Simulation summary

monoclinic AlGaO3 was studied in hybrid DFT (HSE06), where its mean atomic volume equals 10 Å3/atom.

Within DFT (r2SCAN), cubic InMg3N in #221 is found to have a bulk modulus K of 77 GPa.

tetragonal AsIr4Mn5Na in #129 was studied in DFT (r2SCAN) (remark: the magnetic order is undecided), where its magnetic moment per atom equals 0.1 μB per atom.

orthorhombic Se3Y2 in #62 was studied in r2SCAN+rVV10, where its G equals 39 GPa and its Young's modulus E equals 100 GPa.

Within DFT (r2SCAN), fergusonite LaNbO4 in #15 is found to have a mean atomic volume of 14 Å3/atom. As measured, it has a volume of 13.95 Å³/atom (diffraction).

cubic P2S3Si3 in #225 was studied in DFT (r2SCAN), where its G equals 12 GPa and its Young's modulus E equals 30 GPa.

monoclinic K4S21Sc14 in #12 was studied in DFT (r2SCAN), where its heat of formation equals -2.1 eV/atom.

Within DFT (r2SCAN), orthorhombic BaO5SrW in #62 is found to have a G of 51 GPa and a Young's modulus E of 130 GPa.

Within DFT (r2SCAN), ThCr2Si2-type As2Ni2Sm (remark: 4f moments left out) is found to have a magnetic moment per atom of 0.0 μB per atom.

rhombohedral Al3AuCu3GaO8 in #166 was studied in hybrid DFT (HSE06), where its calculated band gap Eg equals 2.9 eV.

Within DFT (r2SCAN), interstitial H in Li4Pr2BeSiO8 in P-42m (remark: 4f moments left out) is found to have a binding energy of a single interstitial H atom of -2.40 eV, a volume occupied by a single inserted H atom of 9.6 Å3 and a change in total magnetization of the cell upon insertion of one H atom of 1 μB.

monoclinic STe2 in #5 was studied in r2SCAN+rVV10, where its mean atomic volume equals 30 Å3/atom.

The (201) surface of RhIrP in P42/mmc was studied in DFT (r2SCAN), where its surface energy equals 2.0 J/m².

Within r2SCAN+rVV10, the (101) surface of NaLiAl2Te4 in I-4 (against: water) (remark: from the mean of two faces 0.6 eV apart) is found to have a semilocal ionisation potential IP = E_vac − EV of 5.75 eV and an E_vac − E_CBM (semilocal DFT) of 2.95 eV.

Ba3SiO in R-3 was studied in r2SCAN+rVV10, where its mean atomic volume equals 33 Å3/atom.

orthorhombic O5TaV in #63 was studied in DFT (r2SCAN), where its mean atomic volume equals 17 Å3/atom. In experiments on O5TaV (Pnma), the volume is 16.19 Å³/atom (diffraction).

Within r2SCAN+rVV10, MgV2O4(OH)4 in C2 is found to have a magnetic moment per atom of 0.0 μB per atom.

Within hybrid DFT (HSE06), orthorhombic NbRb3S3Te in #26 is found to have a calculated band gap Eg of 1.9 eV.

Within r2SCAN+rVV10, monoclinic Al8Cr7Se20 in #12 is found to have a heat of formation of -0.9 eV/atom.

hexagonal BeGeTi in #194 was studied in DFT (r2SCAN), where its mass per unit volume equals 5.40 g/cm^3, its ΔE vs. competing phases equals 26 meV per atom, its cohesion energy equals 4.58 eV/atom and its total density of states (TDOS) at EF equals 0.22 per eV per atom.

cubic Ba2GaO6Ta in #225 was studied in DD-r2SCANH with spin-orbit coupling, where its DD-r2SCANH minimum direct gap minus fundamental gap equals 0.00 eV.

Within r2SCAN+rVV10, Cs2CaHgF6 in Fm-3m is found to have a heat of formation of -3.0 eV/atom.

Within r2SCAN+rVV10, orthorhombic CdCl3K in #62 is found to have a G of 13 GPa and a Young's modulus E of 34 GPa.

Within DFT (r2SCAN), monoclinic Mg35Se in #8 is found to have a mean atomic volume of 23 Å3/atom.

Within DFT (r2SCAN), Pb3Sb3O11 in Pn-3 is found to have a bulk modulus K of 126 GPa.

monoclinic Cs4Se3Zn in #11 was studied in DFT (r2SCAN), where its electronic part of the relative permittivity at the r²SCAN level equals 3.64.

monoclinic Co3O6Tl in #12 was studied in DFT (r2SCAN), where its magnetic moment per atom equals 0.0 μB per atom.

orthorhombic K2P2Pt in #63 was studied in r2SCAN+rVV10, where its bulk modulus K equals 28 GPa.

tetragonal Cd4Li3SbTe8 in #81 was studied in hybrid DFT (HSE06), where its calculated smallest valence-to-conduction band separation at the same k-point equals 0.60 eV.

cubic NSn2Ti6 in #225 was studied in DFT (r2SCAN), where its magnetic moment per atom equals 0.0 μB per atom.

rhombohedral C4Hf3Hg4Zr2(0001) surface in #166 was studied in DFT (r2SCAN), where its E_vac − EF equals 4.4 eV.

Within DFT (r2SCAN), orthorhombic N6ReZr3(1 1 0) surface in #36 is found to have a valence band maximum below the vacuum level of 3.6 eV.